Simulation summary

[HSE06+D3] Li2BeF4 [R-3]: atomic volume = 11 Å³/atom [experimental value: volume = 10.82 Å³/atom (diffraction)]
[PBE+D3] cubic perovskite CsPbCl3: ΔEf = -1.7 eV/atom